First-principles data

Compound	Space group	Case	Method	Remark	Result	experimental value
La3FeO6	P3m1	-	GGA-PBE	-	mass density 6.253 g/cm^3; mean nearest-neighbor separation 2.289 Å; unit cell dimension a 3.866 Å; lattice constant c 11.67 Å; average distance from the Fe site to its 4 nearest neighbors 2.154 Å	-
Ba2SrTi3O9	P4mm	-	RPBE	doubtful: it includes the strain energy of another functional's geometry	ΔE_f -3.05 eV per atom	-
NiZrF6	Fm-3m	-	PW91	-	magnetic moment 0.25 Bohr magnetons per atom	-
Bi	Fm-3m	-	PET-OMat-S (machine-learned potential)	-	V/N 31.2 A^3/atom	Bi (R-3m): volume = 35.38 Å³/atom (diffraction)
ordered W0.5Mo0.5S2	Pm	biaxially strained by -0.5% in the (001) plane	GFN1-xTB (tight binding)	-	V/N 17.0 A^3/atom	-
RuRhAl2	P4/mmm	-	DFT-LDA	-	average DOS within approximately ±0.2 eV of the Fermi level 0.398 states/eV per atom; Fermi-surface average of v_F 5.713 10⁵ m/s	-
NaCaAsO4	Pnma	+4.5% (001) biaxial strain, out-of-plane dimension fixed	GGA-PBE	-	lowest optical phonon frequency at Γ (imaginary shown as negative) 69.99 cm-1	-
PdNi3Ge2Si2	Pm	-	PET-OMat-S (machine-learned potential)	-	bulk modulus 142 GPa	-
Al2Pt	I4/mcm	constrained to the Al2Cu lattice	GGA-PBEsol	-	average DOS within approximately ±0.4 eV of the Fermi level 0.317 states/eV per atom	-
TaRe	P4/nmm	-	LAK	-	ΔE_f -0.27 eV per atom	-
Au	Fm-3m	-	GGA-PBE	-	V/N 18.0 A^3/atom	volume = 16.96 Å³/atom (diffraction)
PbGe11	P3m1	-	PET-OMAD-S (machine-learned potential)	without LO-TO splitting	maximum zone-center phonon frequency (no LO-TO splitting) 273 cm-1	-
cubic SrTiO3	-	-	DFT-LDA	without LO-TO splitting	maximum zone-center phonon frequency (no LO-TO splitting) 559 cm-1	highest zone-centre phonon = 546 cm⁻¹ (cubic perovskite, earlier experimental reports)
LaZn	Pm-3m	on the lattice of YZn	SevenNet-0 (machine-learned potential)	-	Hill shear modulus 17.57 GPa; VRH-averaged elastic modulus E 48.94 GPa; elastic modulus C11 85.75 GPa; elastic modulus C12 71.51 GPa; elastic modulus C44 31.63 GPa; VRH Poisson's ratio 0.393	-
Pb2HfTiO6	P4mm	biaxially strained by -0.8% in the (110) plane	GGA-PBE	-	calculated direct gap E_g,dir 2.755 eV	-
ThBiSe	P4/nmm	-	GGA-PBEsol	without LO-TO splitting	maximum zone-center phonon frequency (no LO-TO splitting) 158 cm-1	-
In2GaAs3	Imm2	-	vdW-DF2	-	lowest optical phonon frequency at Γ (imaginary shown as negative) 48.93 cm-1	-
Pt2CuAl	P4/mmm	-1.5% uniaxial strain along [110]	PET-OMAD-S (machine-learned potential)	-	energy difference ΔE with respect to the unstrained lattice 2.590 meV per atom; σ_uniaxial (tensile > 0) -4.116 GPa	-
B2NP	Pmm2	0.5 GPa	rev-vdW-DF2	-	distance from B to its farthest first-shell neighbor 1.555 Å; change in cell volume -1.754 %	-
Co2NiSn2S2	C2/m	+2% uniaxial strain along [001], other dimensions held	GGA-PBEsol	-	average DOS within approximately ±0.2 eV of the Fermi level 0.781 states/eV per atom; energy difference ΔE with respect to the unstrained lattice 3.315 meV per atom; σ_uniaxial (tensile > 0) 3.461 GPa	-
W2C	Pbcn	-	revTPSS	-	average DOS within approximately ±0.4 eV of the Fermi level 0.475 states/eV per atom; relative energy E_rel (reference: P-31m structure) -17.94 meV per atom	-
PtNiGe2	Pmc21	-3% uniaxial strain along [001]	r²SCAN	-	V/N 14.7 A^3/atom	-
FeO	Fm-3m	-	RPBE	-	average DOS within approximately ±0.2 eV of the Fermi level 0.698 states/eV per atom; Fermi-surface average of v_F 2.896 10⁵ m/s; spin polarisation near the Fermi level -99.06 %; largest local magnetic moment (spin contribution) 3.560 Bohr magnetons	ordered moment = 4.03 μB (for Fe, for the composition Fe₀.₉₉O, at 8 K, by neutron diffraction, on a powder)
SnS2	Pa-3	-	PET-MAD-S 1.6 (machine-learned potential)	-	lowest optical phonon frequency at Γ (imaginary shown as negative) 61.82 cm-1	-
Cs2AgScCl6	Fm-3m	-	optB88-vdW	-	lowest optical phonon frequency at Γ (imaginary shown as negative) 43.43 cm-1	-
Zr3Si3N8	Imm2	-	optB88-vdW	-	calculated direct gap E_g,dir 1.286 eV	-
Ba2ScTaO6	Amm2	uniaxially strained by +1% along [010]	GGA-PBE	-	V/N 14.6 A^3/atom	-
MnFe2Ni9	P4/mmm	+1.5% biaxial strain in the (110) plane	revPBE	-	magnetic moment 1.21 Bohr magnetons per atom	-
YTaBr2Cl6	P1	-	HSE06@PBE	-	calculated direct gap E_g,dir 3.093 eV	-
Ta4NbMo3C4	Pm	-	r2SCAN+rVV10	doubtful: it includes the strain energy of another functional's geometry	ΔE_f -0.49 eV per atom	-
PbSn4Te5	I4/mmm	+2% biaxial strain in the (100) plane	r²SCAN	-	calculated direct gap E_g,dir 0.291 eV	-
ordered AlP0.5As0.5	R-3m	biaxially strained by -1% in the (0001) plane	GGA-PBE	-	out-of-plane strain ε_⊥ for the (0001) orientation 0.817 %	-